Simulation summary

PET-OMAD-S (machine-learned potential) predicts that BaMgNa2V2O8 [P-3] has a c44 of 32.86 GPa, a Poisson's ratio (Voigt–Reuss–Hill average) of 0.298, a polycrystalline longitudinal sound velocity of 5.465 km s⁻¹, a transverse elastic wave velocity in the polycrystal of 2.934 km s⁻¹ and a ΘD (elastic) of 411.9 K.
DFT-PBEsol predicts that SrRuCdH6 [R3m] has a V/N of 10.7 Å³/atom.
DFT-r2SCAN gives K2Na2SnO4 [C2/m] a cell length a of 12.38 Å, a lattice parameter b of 3.405 Å, a lattice parameter c of 8.579 Å, a theoretical density of 3.564 g/cm³, an avg. NN distance rNN of 2.249 Å and a conventional unit-cell parameter β of 127.7 °.
OFR2 gives hafnium diantimonide [P4/nmm] a V/N of 23.7 Å³/atom. As measured, HfSb2 (Pnnm) has a volume of 24.00 Å³/atom (diffraction).
DFT-r2SCAN gives ordered Hf1.5Ti0.5Pd [P4mm] ((001) plane strained biaxially by -2.4%, remaining dimensions unchanged) (remark: without LO-TO splitting) a highest-frequency Γ mode without LO–TO splitting of 277 cm-1.
optPBE-vdW gives Hf2TaCu [P4/mmm] a density of states within about 0.2 eV of the Fermi energy of 1.023 states/eV per atom and a mean magnitude of the group velocity on the Fermi surface of 3.221 10⁵ m/s.
DFT-r2SCAN predicts that Pb4SnS3Se2 [Imm2] (-1% biaxial strain in the (100) plane) (remark: without LO-TO splitting) has a highest-frequency Γ mode without LO–TO splitting of 222 cm-1.
HSEsol predicts that ordered Hg0.4Mg0.6S [R3m] has an electron effective mass of 0.18 m0.
DFT-HSE06 predicts that Mo2C [R-3m] has a density of states within about 0.2 eV of the Fermi energy of 0.381 states/eV per atom and a mean magnitude of the group velocity on the Fermi surface of 7.063 10⁵ m/s.
DFT-r2SCAN predicts that Ge4S5O3 [P1] has a V/N of 20.9 Å³/atom.
MVS predicts that Sn2SiN4 [P2_1/m] has an electron effective mass of 0.26 m0.
PET-OMAD-S (machine-learned potential) predicts that kesterite CZTSe [I-4] (6 GPa) has a V/N of 20.9 Å³/atom. Experiment gives Cu2ZnSnSe4 (I-42m) at ambient pressure a volume of 22.93 Å³/atom (diffraction).
HISS predicts that LiCuGa2Se4 [I-4] (+1.5% uniaxial strain along [110], other dimensions held) has a computed band gap Eg of 2.50 eV.
r2SCAN+SOC predicts that Ru2Al3 [I4/mmm] has a heat of formation of -0.77 eV atom⁻¹.
SevenNet-l3i5 (machine-learned potential) predicts that L12 VNi3 [Pm-3m] has a V/N of 11.2 Å³/atom. Experiment gives VNi3 (I4/mmm) a volume of 11.31 Å³/atom (diffraction).
PET-MAD-S 1.6 (machine-learned potential) gives Ag2Ga2STe3 [C2] a bulk modulus K of 45 GPa.
PET-OMat-S (machine-learned potential) predicts that LiCrSe2 [R3m] has a heat of formation of -0.82 eV atom⁻¹.
rVV10 predicts that PNO2Br6 [C2/m] (remark: doubtful; without LO-TO splitting) has a highest-frequency Γ mode without LO–TO splitting of 2206 cm-1.
WC predicts that ferroelectric lithium tantalate (10 GPa) has a computed band gap Eg of 4.08 eV. When LiTaO3 (near-stoichiometric ferroelectric LiTaO3, R3c) at ambient pressure is measured, the optical gap is 4.7 eV (UV-visible-NIR absorption).
DFT-PBEsol gives PdP2O6 [Pmna] (+3% [100] uniaxial strain) a frequency of the lowest Γ-point optical mode (negative values denote imaginary frequencies) of 51.09 cm-1.
DFT-HSE06 gives PbLaAuSeTe2 [Cmcm] a computed lowest direct band-gap energy E_dir of 1.369 eV.
DFT-r2SCAN predicts that CZTS [I-4] (+3% [001] uniaxial strain) has a frequency of the lowest Γ-point optical mode (negative values denote imaginary frequencies) of 78.49 cm-1.
PET-OMat-S (machine-learned potential) predicts that Zr2TiCu [P4/mmm] has a heat of formation of -0.09 eV atom⁻¹.
rVV10 gives ScBrI2 [C2/m] (1.5 GPa) a frequency of the lowest Γ-point optical mode (negative values denote imaginary frequencies) of 43.34 cm-1.